Calculated properties

r²SCAN run on ZrInGa₂ (#119), fixed ZrInAl₂ cell finished: resistivity from phonons at 300 K (in the basal plane) = 13.47 μΩ cm, resistivity from phonons at 300 K (along c) = 14.12 μΩ cm, electron-phonon coupling constant λ = 0.276, electrons' mean free path at 300 K = 12.58 nm
GGA-PBEsol run on Sc2Au3Zn (P-3m1) finished: energy of formation = -0.70 eV/atom
PBEsol+D3 run on CrVO4-type InPO4 (Cmcm) (remark: doubtful: it relaxed to a cell whose proportions differ from the given one's by over 8%) finished: volume = 11.1 Å³/atom; vs expt.: volume 11.75 Å³/atom (diffraction)
GGA-PBEsol run on phenacite-type germanium nitride, [11̄00], [112̄0] shear strain component = +3.6% finished: lowest optical phonon at the zone centre (negative if imaginary) = 104.6 cm⁻¹, mean electronic relative permittivity = 5.199, long-wavelength refractive index (mean over directions) = 2.280; vs expt.: unstrained Ge3N4 (Fd-3m): refractive index 2.4 (Brillouin scattering combined with laser ultrasonics)
r2SCAN+rVV10 run on ordered Sn₀.₅Ge₀.₅O (#99), -1.5% isotropic strain within the (001) plane finished: computed band gap = 0.45 eV
HSE06 run on Ga₄BAs₃Sb₂ (#8) finished: energy of formation = -0.22 eV/atom
LDA run on MnP-type nickel monosilicide, +4.5% isotropic strain within the (001) plane finished: density of states within about 0.2 eV of the Fermi level = 0.252 states/eV per atom, energy relative to the unstrained cell = 41.47 meV/atom, mean in-plane stress, positive in tension = 11.41 GPa
GGA-PBEsol run on IrPt₃ (#139) finished: computed band gap = 0.00 eV
PET-MAD-S 1.6 (machine-learned potential) run on Sr2PdAuN (P4/mmm) finished: energy of formation = -0.49 eV/atom
PET-MAD-S 1.6 (machine-learned potential) run on NaMgAu₂In₂ (#164) finished: shear modulus (Hill average) = 16.35 GPa, Young's modulus (Hill average) = 44.06 GPa, elastic constant C11 = 115.8 GPa, elastic constant C12 = 77.12 GPa, elastic constant C13 = 26.59 GPa, elastic constant C33 = 39.40 GPa
PET-OMAD-S (machine-learned potential) run on ordered Si₀.₃Ge₀.₇ (#160) finished: energy of formation = 0.01 eV/atom
GGA-PBEsol run on Li₄SrBi₂ (#166) finished: lowest optical phonon at the zone centre (negative if imaginary) = 46.41 cm⁻¹
LDA run on KICl₂ (potassium dichloroiodate) (#166) finished: lowest optical phonon at the zone centre (negative if imaginary) = 19.02 cm⁻¹
MS-PBEl run on HfTiMnIr (#99) finished: volume = 15.0 Å³/atom
r²SCAN run on Sn₂Ge₃SiN₈ (#160) finished: mean electron mass = 0.24 m_e
GGA-PBEsol run on MgY4Se7 (Cm) finished: shortest distance from Mg to its first shell of neighbours = 2.661 Å, longest distance from Mg to its first shell of neighbours = 2.754 Å